rhombohedral Al6GaP4As3 (R3m, No. 160), +2% biaxial strain in (11-20), no Poisson relaxation by PBEsol (remark: without LO-TO splitting) -> highest Γ-point phonon frequency 439 cm⁻¹
CaHfZrIr2 (I-4m2) by AM05 (remark: doubtful: it includes the strain energy of another functional's geometry) -> ΔH_mix relative to CaHf2Ir2 (I4/mmm) and CaZr2Ir2 (I4/mmm) 1.511 meV per atom
GeSi3 (R3m), -1.6% biaxial strain in the (0001) plane by GFN1-xTB (tight binding) -> strain-induced change in total energy 6.469 meV per atom, average in-plane stress (tensile positive) -2.935 GPa
MoPt (P4/nmm) by r²SCAN -> electron-phonon resistivity at 300 K 12.8 μΩ·cm
orthorhombic Al2GaAs3 (Immm, No. 71) by PET-OMAD-S (machine-learned potential) -> incompressibility 78 GPa
tetragonal ZnCs2O2 (I4/mmm, No. 139) by HSE06 -> computed VBM–CBM gap 3.42 eV
In2Al3AsBi4 (R3m) by PET-OMAD-S (machine-learned potential) -> incompressibility 41 GPa
tetragonal TiGe2 (I4/mmm, No. 139), with the lattice vectors of WGe2 by LDA -> computed VBM–CBM gap 0.00 eV; vs experimental value: unstrained TiGe2 (Fddd): band gap = 0 eV (metallic, no gap)
Cd4Zn2Se2TeS3 (P1) by LDA (remark: doubtful: it includes the strain energy of another functional's geometry) -> E_f -0.59 eV atom⁻¹
As2Se2IBr (Pm) by AFQMC -> atomization energy per atom 2.558 eV atom⁻¹
tetragonal RhSrGe3 (I4mm, No. 107), pressurized to 2.5 GPa by vdW-DF2 -> computed VBM–CBM gap 0.00 eV
trigonal AlGa2In3N6 (P3m1, No. 156) by PET-MAD-S 1.6 (machine-learned potential) -> elastic modulus C44 61.19 GPa, ν_VRH 0.303, H_V (empirical estimate) 11.24 GPa, isotropic aggregate V_P 6.518 km/s, aggregate shear-wave velocity V_S 3.463 km/s, elastic Debye temperature θ_D 486.8 K
SrMg2InSn (I4mm) by optB88-vdW -> D(E) averaged from about 0.2 eV below to about 0.2 eV above E_F 0.263 states/eV per atom
tetragonal Zn2PdBaSi (I4mm, No. 107) by HSE06 -> lowest ω_opt(Γ) (< 0 if imaginary) 83.37 cm⁻¹
Hg2Zn2Se3Te (Cm), +2.4% biaxial strain in the (001) plane by BEEF-vdW (remark: without LO-TO splitting) -> highest Γ-point phonon frequency 184 cm⁻¹
orthorhombic TiZrBe4 (Immm, No. 71), +1% (001) biaxial strain by PET-MAD-S 1.6 (machine-learned potential) -> lowest ω_opt(Γ) (< 0 if imaginary) -54.57 cm⁻¹
monoclinic Ga2InN2Sb (Cm, No. 8) by N12-SX -> computed VBM–CBM gap 0.00 eV
rhombohedral V2NbC2 (R-3m, No. 166) by r2SCAN+SOC -> cell volume per atom 11.1 A^3/atom
Mg3BN3 (P63/mmc), at 12 GPa by PBEsol -> lowest ω_opt(Γ) (< 0 if imaginary) 18.26 cm⁻¹
triclinic FeLiCl6 (P-1, No. 2), with the lattice vectors of LiRuCl6 by r²SCAN -> magnetic moment 0.00 Bohr magnetons per atom
tetragonal Sn3Mg4Ca4Ge (I4mm, No. 107) by optB86b-vdW (remark: doubtful: it includes the strain energy of another functional's geometry) -> ΔH_mix relative to CaMgSn (P4/nmm) and CaMgGe (P4/nmm) 9.144 meV per atom
tetragonal AlCuLaSi2 (I4mm, No. 107) by PBEsol -> product of resistivity and electron mean free path in the ab plane 14.00 10⁻¹⁶ Ω m², c-axis resistivity scaling figure of merit (ρ_0λ) 41.82 10⁻¹⁶ Ω m², ν_VRH 0.266, isotropic aggregate V_P 5.640 km/s, aggregate shear-wave velocity V_S 3.184 km/s, elastic Debye temperature θ_D 402.9 K
BaMoO4 (P21/m) by HSE06 -> computed VBM–CBM gap 5.78 eV; vs experimental value: BaMoO4 (scheelite, I41/a): optical gap = 4.3 eV (powder, solid-state synthesis at 900 C, crystallite size 154 nm, UV-Vis absorption)
tetragonal Pt3SrP (I4mm, No. 107) by BEEF-vdW -> D(E) averaged from about 0.2 eV below to about 0.2 eV above E_F 0.765 states/eV per atom
tetragonal Al2MgSe4 (I-42m, No. 121), +1.5% (001) biaxial strain by r²SCAN -> strain-induced change in total energy 2.898 meV per atom, average in-plane stress (tensile positive) 1.202 GPa
orthorhombic Cu2LiKBr4 (I222, No. 23) by GW (G₀W₀@r2SCAN) -> computed VBM–CBM gap 3.70 eV
SrLaPd2Sb2 (P-3m1) by PET-OMat-S (machine-learned potential) -> incompressibility 64 GPa
MoCu2Au2 (P-3m1) by rev-vdW-DF2 -> E_f 0.16 eV atom⁻¹
orthorhombic AlFe2Zr2 (Immm, No. 71) by HSE12 -> computed VBM–CBM gap 0.00 eV
orthorhombic Sn3FeRe2 (Cmmm, No. 65), with the lattice vectors of Mn2FeSn3 by r²SCAN -> D(E) averaged from about 0.2 eV below to about 0.2 eV above E_F 0.625 states/eV per atom, spin polarization near the Fermi level 2.64 %, maximum spin magnetic moment on a single atom 2.704 μB
tetragonal In4GaN5 (I-4m2, No. 119) by r2SCAN+rVV10 (remark: doubtful: the gap is so narrow that the bands may be crossed or inverted) -> computed lowest direct band-gap energy E_dir 0.103 eV; vs experimental value: Ga0.2In0.8N (alloy, P63mc): band gap = 0.98 eV (film, 10 K, photoluminescence)
rhombohedral Ta6CSb (R-3, No. 148) by HSE06 -> lowest ω_opt(Γ) (< 0 if imaginary) 68.84 cm⁻¹